Simulation summary

| Crystal | Space group | System | Method | Remark | Result | experiment |
|---|---|---|---|---|---|---|
| InBSb2 | P3m1 | at 4.5 GPa | DFT (PBEsol) | - | volumetric strain -7.113 % | - |
| rhombohedral LiHTaNbO₆ | R3, No. 146 | - | SevenNet-0 (machine-learned potential) | - | E_f -2.23 eV/atom | - |
| trigonal Tl₂As₂SnS₆ | P3̄, No. 147 | uniaxial [0001] strain of +1% | MACE-MPA-0 (machine-learned potential) | - | atomic volume 27.4 A^3/atom | unstrained Tl2As2SnS6 (P-3): volume 25.17 Å³/atom (diffraction) |
| monoclinic Be₂LiZnAl₂ | Pm, No. 6 | - | PET-OMat-S (machine-learned potential) | - | lowest optical-branch frequency at the BZ center (negative for an imaginary mode) -257.3 cm^-1 | - |
| tetragonal PbTi₂HfS₆ | P4/mmm, No. 123 | - | rev-vdW-DF2 | doubtful: it includes the strain energy of another functional's geometry | E_f -0.90 eV/atom | - |
| tetragonal perovskite PTO | - | - | DFT (PBEsol) | doubtful; without LO-TO splitting | highest phonon wavenumber at q = 0 (without LO–TO splitting) 653 cm^-1 | highest zone-centre phonon 794 cm⁻¹ (tetragonal, single crystal, A1(LO3) mode, Raman) |
| CdZnSSe | P3m1 | -2.4% uniaxial strain along [0001] | DFT (LDA) | - | atomic volume 22.3 A^3/atom | - |
| siderite (iron carbonate) | - | - | DFT (r2SCAN) | - | atomic volume 9.6 A^3/atom | volume 9.75 Å³/atom (diffraction) |
| PdPb2 | I4/mcm | +1% biaxial strain in the (001) plane | DFT (LDA) | - | theoretical band gap Eg 0.00 eV | unstrained PdPb2 (C16, I4/mcm): band gap 0 eV (a metal, no gap) |
| Sn3TiS4Se4 | P-3m1 | - | DFT (LDA) | doubtful: it includes the strain energy of another functional's geometry | E_f -0.59 eV/atom | - |
| tetragonal PZO | P4mm, No. 99 | under biaxial strain of +2% in the (001) plane, other dimensions fixed | DFT (PBEsol) | without LO-TO splitting | highest phonon wavenumber at q = 0 (without LO–TO splitting) 524 cm^-1 | - |
| RhMg | Pm-3m | on the lattice of RhAl | DFT (r2SCAN) | - | density of electronic states g(E) within roughly 0.2 eV on either side of the Fermi level 0.442 states/eV per atom; ⟨vF⟩ 7.961 10⁵ m/s | - |
| rhombohedral TaNbMoP₃ | R3, No. 146 | +0.8% equibiaxial strain in (101̄0) | DFT (PBEsol) | - | density of electronic states g(E) within roughly 0.2 eV on either side of the Fermi level 0.432 states/eV per atom; energy difference ΔE with respect to the unstrained lattice 2.340 meV/atom; average of the two in-plane principal stresses (tension taken as positive) 3.362 GPa | - |
| tetragonal CaCuPbO₄ | I4mm, No. 107 | - | DFT (PBEsol) | - | density of electronic states g(E) within roughly 0.2 eV on either side of the Fermi level 0.289 states/eV per atom | - |
| cubic Rb₂KBiF₆ | Fm3̄m, No. 225 | - | DFT (PBEsol) | - | mass density 4.149 g/cm³; average nearest-neighbour interatomic distance 2.494 Å; cell parameter a 9.485 Å; mean distance d_avg of the 6 nearest atoms from the Bi site 2.247 Å | a = 9.369 Å (diffraction) |
| HfTiV2Si4 | Pm | - | PET-OMat-S (machine-learned potential) | without LO-TO splitting | highest phonon wavenumber at q = 0 (without LO–TO splitting) 452 cm^-1 | - |
| C16 Al₂Cu | - | at p = 3 GPa | DFT (PBEsol) | - | theoretical band gap Eg 0.00 eV | Al2Cu (Al2Cu type, I4/mcm) at ambient pressure: band gap 0 eV (a metal, no gap) |
| cubic Ba₂ZrSnO₆ | Fm3̄m, No. 225 | cell parameters taken from Ba₂TiSnO₆ | DFT (PBEsol) | without LO-TO splitting | highest phonon wavenumber at q = 0 (without LO–TO splitting) 870 cm^-1 | - |
| tetragonal Pt₅HgP | P4/mmm, No. 123 | - | DFT (PBE) | - | atomic volume 16.3 A^3/atom | - |
| orthorhombic Si₂GeO₆ | C222, No. 21 | +2% equibiaxial strain in (010) | DFT (r2SCAN) | - | atomic volume 14.7 A^3/atom | - |
| orthorhombic Pb₂HfTiO₆ | Pmm2, No. 25 | - | DFT (PBE) | doubtful | orientationally averaged effective hole mass (harmonic average) 0.560 m₀ | - |
| orthorhombic CoPd₄Al₂ | Pnma, No. 62 | - | DFT (PBE) | - | highest spin moment of any atom 1.620 μB | - |
| orthorhombic Hf₃TiB₄ | Cmmm, No. 65 | - | MACE-MPA-0 (machine-learned potential) | - | lowest optical-branch frequency at the BZ center (negative for an imaginary mode) 106.2 cm^-1 | - |
| 8H-zinc sulphide | P6₃mc, No. 186 | - | DFT (PBE) | - | electron effective mass 0.18 m₀ | ZnS (phase not stated): electron mass 0.27 m_e (300 K, zincblende and wurtzite not distinguished) |
| monoclinic Ge₂As₂STe₄ | Cm, No. 8 | - | PET-OMAD-S (machine-learned potential) | without LO-TO splitting | highest phonon wavenumber at q = 0 (without LO–TO splitting) 239 cm^-1 | - |
| W2GeSiO8 | Pmmm | +4.5% shear strain between [001] and [100] | DFT (r2SCAN) | - | density of electronic states g(E) within roughly 0.4 eV on either side of the Fermi level 0.308 states/eV per atom | - |
| monoclinic AgS | C2/c, No. 15 | -1.6% equibiaxial strain in (001) | DFT (PBEsol) | - | cell parameter a 5.955 Å; lattice parameter b 4.161 Å; c-axis length 6.309 Å; mass density 6.197 g/cm³; average nearest-neighbour interatomic distance 2.412 Å; d_min(S–first shell) 2.412 Å | - |
| trigonal CoAl₂ | P3̄m1, No. 164 | - | revPBE | - | atomic volume 14.0 A^3/atom | - |
| orthorhombic Gd₃Mn₄Co₇B₄ | Cmmm, No. 65 | - | PBE+U | - | E_f -0.27 eV/atom | - |
| tetragonal barium aluminum tantalate | P4/mmm, No. 123 | - | DFT (PBEsol) | - | theoretical band gap Eg 0.88 eV | - |
| ilmenite-type magnesium metasilicate | - | uniaxial [0001] strain of +1% | PET-OMat-S (machine-learned potential) | - | atomic volume 9.1 A^3/atom | unstrained MgSiO3 (R-3): volume 8.75 Å³/atom (diffraction) |
| cubic tetramanganese nitride | Pm3̄m, No. 221 | -1.2% equibiaxial strain in (111) | PET-OMat-S (machine-learned potential) | - | energy difference ΔE with respect to the unstrained lattice 3.938 meV/atom; average of the two in-plane principal stresses (tension taken as positive) -5.118 GPa | - |